Calculated properties

compound  space group  system  theory  remark  highest optical phonon frequency at Γ [cm-1]  measured
IrHg2  P4/mmm  -  LDA  without LO-TO splitting  195  -
B1 barium sulphide  -  (110) biaxial strain, ε = -0.8%  PBEsol  without LO-TO splitting  158  unstrained BaS (Fm-3m): highest zone-centre phonon 150 cm⁻¹ (infrared reflection TO mode)